Calculated properties

## Ca3MgTe4 (P-43m)
PET-OMat-S (machine-learned potential) results
directionally averaged lattice thermal conductivity κL at 300 K: 2.100 W m⁻¹ K⁻¹
directionally averaged lattice thermal conductivity at 300 K without isotope scattering: 2.131 W m⁻¹ K⁻¹

## trigonal MgZn₂O₃ (P3m1), at p = 15 GPa
PET-OMAD-S+D3(BJ) (machine-learned potential) results
directionally averaged lattice thermal conductivity κL at 300 K: 16.30 W m⁻¹ K⁻¹
phonon thermal conductivity κph in the plane normal to c at 300 K: 18.68 W m⁻¹ K⁻¹
c-axis κ_lat at 300 K: 11.53 W m⁻¹ K⁻¹
directionally averaged lattice thermal conductivity at 300 K without isotope scattering: 16.90 W m⁻¹ K⁻¹

## tetragonal MgZn₂S₃ (I4̄m2), at p = 2 GPa
PET-OMat-S (machine-learned potential) results
directionally averaged lattice thermal conductivity κL at 300 K: 15.87 W m⁻¹ K⁻¹
phonon thermal conductivity κph in the plane normal to c at 300 K: 17.51 W m⁻¹ K⁻¹
directionally averaged lattice thermal conductivity at 300 K without isotope scattering: 16.50 W m⁻¹ K⁻¹

## trigonal ScGaAl₂N₄ (P3m1), uniaxial [0001] strain of -1%
PET-OMat-S (machine-learned potential) results
directionally averaged lattice thermal conductivity κL at 300 K: 68.78 W m⁻¹ K⁻¹
phonon thermal conductivity κph in the plane normal to c at 300 K: 86.54 W m⁻¹ K⁻¹
c-axis κ_lat at 300 K: 33.27 W m⁻¹ K⁻¹
directionally averaged lattice thermal conductivity at 300 K without isotope scattering: 70.28 W m⁻¹ K⁻¹

## hexagonal cadmium sulfide
PET-OMAD-S (machine-learned potential) results
directionally averaged lattice thermal conductivity κL at 300 K: 15.11 W m⁻¹ K⁻¹
phonon thermal conductivity κph in the plane normal to c at 300 K: 14.34 W m⁻¹ K⁻¹
c-axis κ_lat at 300 K: 16.65 W m⁻¹ K⁻¹
directionally averaged lattice thermal conductivity at 300 K without isotope scattering: 15.90 W m⁻¹ K⁻¹
observed: thermal conductivity = 0.2 W/(cm K) (300 K), thermal conductivity = 14 W/(m K) (greenockite, in the basal plane), thermal conductivity = 0.2 W/(cm K) (wurtzite, along c)

## tetragonal GaAl₂As₃ (I4̄m2)
PET-OMAD-S (machine-learned potential) results
directionally averaged lattice thermal conductivity κL at 300 K: 32.74 W m⁻¹ K⁻¹
phonon thermal conductivity κph in the plane normal to c at 300 K: 35.55 W m⁻¹ K⁻¹
directionally averaged lattice thermal conductivity at 300 K without isotope scattering: 33.04 W m⁻¹ K⁻¹

## tetragonal MgHg₃S₄ (P4̄m2)
DFT (r2SCAN) results
remark: doubtful: two programs disagree under PBEsol
directionally averaged lattice thermal conductivity κL at 300 K: 1.131 W m⁻¹ K⁻¹
phonon thermal conductivity κph in the plane normal to c at 300 K: 1.394 W m⁻¹ K⁻¹
directionally averaged lattice thermal conductivity at 300 K without isotope scattering: 1.143 W m⁻¹ K⁻¹

## orthorhombic AlB₂N₃ (Cmc2₁), (001) in-plane biaxial strain of +2%
PET-OMat-S (machine-learned potential) results
directionally averaged lattice thermal conductivity κL at 300 K: 69.08 W m⁻¹ K⁻¹
directionally averaged lattice thermal conductivity at 300 K without isotope scattering: 71.72 W m⁻¹ K⁻¹

## CaF2 (Fm-3m), -0.75% uniaxial strain along [111]
PET-OMAD-S (machine-learned potential) results
directionally averaged lattice thermal conductivity κL at 300 K: 9.369 W m⁻¹ K⁻¹
phonon thermal conductivity κph in the plane normal to c at 300 K: 8.865 W m⁻¹ K⁻¹
c-axis κ_lat at 300 K: 10.38 W m⁻¹ K⁻¹
directionally averaged lattice thermal conductivity at 300 K without isotope scattering: 9.415 W m⁻¹ K⁻¹
observed: unstrained CaF2 (Fm-3m): thermal conductivity = 9.5 W/(m K) (298 K), thermal conductivity = 10.1 W/(m K) (300 K); unstrained CaF2 (fluorite, Fm-3m): thermal conductivity = 9.7 W/(m K) (300 K)

## trigonal Ga₆P₂As₃Sb (P3m1)
PET-MAD-S 1.6 (machine-learned potential) results
directionally averaged lattice thermal conductivity κL at 300 K: 20.99 W m⁻¹ K⁻¹
phonon thermal conductivity κph in the plane normal to c at 300 K: 24.47 W m⁻¹ K⁻¹
c-axis κ_lat at 300 K: 14.04 W m⁻¹ K⁻¹
directionally averaged lattice thermal conductivity at 300 K without isotope scattering: 21.44 W m⁻¹ K⁻¹

## trigonal ScGaAlN₃ (P3m1), uniaxial [11̄00] strain of +0.5%
PET-OMat-S (machine-learned potential) results
directionally averaged lattice thermal conductivity κL at 300 K: 6.426 W m⁻¹ K⁻¹
phonon thermal conductivity κph in the plane normal to c at 300 K: 7.046 W m⁻¹ K⁻¹
c-axis κ_lat at 300 K: 5.187 W m⁻¹ K⁻¹
directionally averaged lattice thermal conductivity at 300 K without isotope scattering: 6.439 W m⁻¹ K⁻¹

## rock-salt SrO (Fm-3m)
PET-MAD-S 1.6 (machine-learned potential) results
directionally averaged lattice thermal conductivity κL at 300 K: 12.96 W m⁻¹ K⁻¹
directionally averaged lattice thermal conductivity at 300 K without isotope scattering: 13.00 W m⁻¹ K⁻¹
observed: thermal conductivity = 0.12 W/(cm K) (rocksalt, 298 K)

## monoclinic TiSi₃O₈ (C2/m)
PET-OMAD-S (machine-learned potential) results
directionally averaged lattice thermal conductivity κL at 300 K: 21.45 W m⁻¹ K⁻¹
directionally averaged lattice thermal conductivity at 300 K without isotope scattering: 21.68 W m⁻¹ K⁻¹

## tetragonal SrCaB₄C₄ (I422)
PET-MAD-S 1.6 (machine-learned potential) results
directionally averaged lattice thermal conductivity κL at 300 K: 19.12 W m⁻¹ K⁻¹
phonon thermal conductivity κph in the plane normal to c at 300 K: 24.50 W m⁻¹ K⁻¹
c-axis κ_lat at 300 K: 8.357 W m⁻¹ K⁻¹
directionally averaged lattice thermal conductivity at 300 K without isotope scattering: 21.17 W m⁻¹ K⁻¹

## tetragonal MgZnO₂ (I4₁/amd), at p = 7.5 GPa
DFT (r2SCAN) results
directionally averaged lattice thermal conductivity κL at 300 K: 23.69 W m⁻¹ K⁻¹
phonon thermal conductivity κph in the plane normal to c at 300 K: 24.54 W m⁻¹ K⁻¹
c-axis κ_lat at 300 K: 21.98 W m⁻¹ K⁻¹
directionally averaged lattice thermal conductivity at 300 K without isotope scattering: 24.15 W m⁻¹ K⁻¹

## GaSb (gallium antimonide), at p = 1.5 GPa
PET-OMat-S (machine-learned potential) results
directionally averaged lattice thermal conductivity κL at 300 K: 25.26 W m⁻¹ K⁻¹
directionally averaged lattice thermal conductivity at 300 K without isotope scattering: 25.93 W m⁻¹ K⁻¹
observed: GaSb (cubic, F-43m) at ambient pressure: thermal conductivity = 0.35 W/(cm K) (298 K)

## tetragonal RuIn₃ (P4₂/mnm)
PET-OMat-S (machine-learned potential) results
directionally averaged lattice thermal conductivity κL at 300 K: 3.281 W m⁻¹ K⁻¹
phonon thermal conductivity κph in the plane normal to c at 300 K: 3.474 W m⁻¹ K⁻¹
c-axis κ_lat at 300 K: 2.896 W m⁻¹ K⁻¹
directionally averaged lattice thermal conductivity at 300 K without isotope scattering: 3.292 W m⁻¹ K⁻¹
observed: thermal conductivity = 2 W/(m K) (polycrystal, 290 K, steady state), thermal conductivity = 5.5 W/(m K) (300 K, less the electrons' part, lattice part)

## orthorhombic Y₂S₂Te (Immm)
DFT (r2SCAN) results
remark: doubtful
directionally averaged lattice thermal conductivity κL at 300 K: 5.484 W m⁻¹ K⁻¹
directionally averaged lattice thermal conductivity at 300 K without isotope scattering: 5.529 W m⁻¹ K⁻¹

## Li4NCl (R-3m), -1% biaxial strain in the (0001) plane
PET-OMat-S (machine-learned potential) results
directionally averaged lattice thermal conductivity κL at 300 K: 2.784 W m⁻¹ K⁻¹
phonon thermal conductivity κph in the plane normal to c at 300 K: 3.164 W m⁻¹ K⁻¹
c-axis κ_lat at 300 K: 2.025 W m⁻¹ K⁻¹
directionally averaged lattice thermal conductivity at 300 K without isotope scattering: 2.812 W m⁻¹ K⁻¹

## rutile-type zirconia
PET-MAD-S 1.6 (machine-learned potential) results
directionally averaged lattice thermal conductivity κL at 300 K: 17.35 W m⁻¹ K⁻¹
phonon thermal conductivity κph in the plane normal to c at 300 K: 15.24 W m⁻¹ K⁻¹
c-axis κ_lat at 300 K: 21.57 W m⁻¹ K⁻¹
directionally averaged lattice thermal conductivity at 300 K without isotope scattering: 17.60 W m⁻¹ K⁻¹
observed: ZrO2 (cubic, Fm-3m): thermal conductivity = 2 W/(m K) (ceramic); ZrO2 (phase not stated): thermal conductivity = 2.1 W/(m K) (ceramic, 298 K), thermal conductivity = 2 W/(m K) (ceramic, stabilised)

## tetragonal Ga₂S₃ (gallium(III) sulfide) (I4₁md)
DFT (r2SCAN) results
remark: doubtful: two programs disagree under PBEsol
directionally averaged lattice thermal conductivity κL at 300 K: 5.846 W m⁻¹ K⁻¹
phonon thermal conductivity κph in the plane normal to c at 300 K: 6.110 W m⁻¹ K⁻¹
c-axis κ_lat at 300 K: 5.319 W m⁻¹ K⁻¹
directionally averaged lattice thermal conductivity at 300 K without isotope scattering: 5.896 W m⁻¹ K⁻¹

## α-lithium oxide, (110) in-plane biaxial strain of -3%
PET-OMat-S (machine-learned potential) results
directionally averaged lattice thermal conductivity κL at 300 K: 24.60 W m⁻¹ K⁻¹
directionally averaged lattice thermal conductivity at 300 K without isotope scattering: 25.55 W m⁻¹ K⁻¹

## trigonal Y₂CN₂O₂ (P3̄m1)
PET-MAD-S 1.6 (machine-learned potential) results
directionally averaged lattice thermal conductivity κL at 300 K: 9.666 W m⁻¹ K⁻¹
phonon thermal conductivity κph in the plane normal to c at 300 K: 10.96 W m⁻¹ K⁻¹
c-axis κ_lat at 300 K: 7.082 W m⁻¹ K⁻¹
directionally averaged lattice thermal conductivity at 300 K without isotope scattering: 9.670 W m⁻¹ K⁻¹

## zinc-blende magnesium telluride, uniaxial [110] strain of +2%
PET-OMAD-S (machine-learned potential) results
directionally averaged lattice thermal conductivity κL at 300 K: 10.27 W m⁻¹ K⁻¹
directionally averaged lattice thermal conductivity at 300 K without isotope scattering: 10.61 W m⁻¹ K⁻¹

## tetragonal ZrGeO₄ (zirconium germanate) (I4₁/amd)
DFT (r2SCAN) results
directionally averaged lattice thermal conductivity κL at 300 K: 14.52 W m⁻¹ K⁻¹
phonon thermal conductivity κph in the plane normal to c at 300 K: 13.81 W m⁻¹ K⁻¹
c-axis κ_lat at 300 K: 15.96 W m⁻¹ K⁻¹
directionally averaged lattice thermal conductivity at 300 K without isotope scattering: 14.77 W m⁻¹ K⁻¹

## β-sodium disulfide (P6₃/mmc), (0001) in-plane biaxial strain of +2%
PET-OMat-S (machine-learned potential) results
directionally averaged lattice thermal conductivity κL at 300 K: 1.018 W m⁻¹ K⁻¹
phonon thermal conductivity κph in the plane normal to c at 300 K: 1.169 W m⁻¹ K⁻¹
c-axis κ_lat at 300 K: 0.717 W m⁻¹ K⁻¹
directionally averaged lattice thermal conductivity at 300 K without isotope scattering: 1.018 W m⁻¹ K⁻¹

## tetragonal Al₂AsSb (I4̄2d), (001) in-plane biaxial strain of +1.2%
PET-MAD-S 1.6 (machine-learned potential) results
directionally averaged lattice thermal conductivity κL at 300 K: 30.75 W m⁻¹ K⁻¹
phonon thermal conductivity κph in the plane normal to c at 300 K: 31.80 W m⁻¹ K⁻¹
c-axis κ_lat at 300 K: 28.67 W m⁻¹ K⁻¹
directionally averaged lattice thermal conductivity at 300 K without isotope scattering: 31.31 W m⁻¹ K⁻¹

## Ga3P2As (C2/m)
PET-OMAD-S (machine-learned potential) results
directionally averaged lattice thermal conductivity κL at 300 K: 20.30 W m⁻¹ K⁻¹
directionally averaged lattice thermal conductivity at 300 K without isotope scattering: 20.68 W m⁻¹ K⁻¹

## alpha-tin, (001) in-plane biaxial strain of +4.5%
DFT (r2SCAN) results
directionally averaged lattice thermal conductivity κL at 300 K: 18.73 W m⁻¹ K⁻¹
phonon thermal conductivity κph in the plane normal to c at 300 K: 19.90 W m⁻¹ K⁻¹
c-axis κ_lat at 300 K: 16.39 W m⁻¹ K⁻¹
directionally averaged lattice thermal conductivity at 300 K without isotope scattering: 19.68 W m⁻¹ K⁻¹
observed: unstrained Sn (β (white tin), I41/amd): thermal conductivity = 0.527 W/(cm K) (single crystal, along c, 273.2 K); unstrained Sn (β (white), I41/amd): thermal conductivity = 62.8 W/(m K) (293 K); unstrained Sn (β, I41/amd): thermal conductivity = 74 W/(m K) (single crystal, in the basal plane, 298 K)

## NiAs-type magnesium oxide
PET-OMat-S (machine-learned potential) results
directionally averaged lattice thermal conductivity κL at 300 K: 14.29 W m⁻¹ K⁻¹
phonon thermal conductivity κph in the plane normal to c at 300 K: 13.79 W m⁻¹ K⁻¹
c-axis κ_lat at 300 K: 15.29 W m⁻¹ K⁻¹
directionally averaged lattice thermal conductivity at 300 K without isotope scattering: 14.62 W m⁻¹ K⁻¹
observed: MgO (Fm-3m): thermal conductivity = 60 W/(m K) (295 K), thermal conductivity = 38 W/(m K) (polycrystal, 311 K, spectroscopically pure); MgO (NaCl structure, Fm-3m): thermal conductivity = 37 W/(m K)

## GeSi5N8 (F-43m), +0.8% uniaxial strain along [111]
PET-OMat-S (machine-learned potential) results
directionally averaged lattice thermal conductivity κL at 300 K: 62.12 W m⁻¹ K⁻¹
phonon thermal conductivity κph in the plane normal to c at 300 K: 62.20 W m⁻¹ K⁻¹
c-axis κ_lat at 300 K: 61.95 W m⁻¹ K⁻¹
directionally averaged lattice thermal conductivity at 300 K without isotope scattering: 66.13 W m⁻¹ K⁻¹

## orthorhombic Mg₄ZnO₅ (Immm), (010) in-plane biaxial strain of -1%
PET-OMat-S (machine-learned potential) results
directionally averaged lattice thermal conductivity κL at 300 K: 15.57 W m⁻¹ K⁻¹
directionally averaged lattice thermal conductivity at 300 K without isotope scattering: 16.16 W m⁻¹ K⁻¹